Calculated properties

CsCl-type TlBr [Pm-3m] was studied in SCAN, where its theoretical smallest direct gap equals 2.376 eV. In the lab, TlBr (Pm-3m) shows a smallest direct gap of 3.02 eV (CsCl structure, 4.2 K, X6+ to X6-). AlP [P6$_3$mc] (on the lattice of AlAs) was studied in HSE06, where its theoretical smallest direct gap equals 2.872 eV. When unstrained AlP (F-43m) is measured, the smallest direct gap is 3.62 eV (experimental value from Madelung's handbook).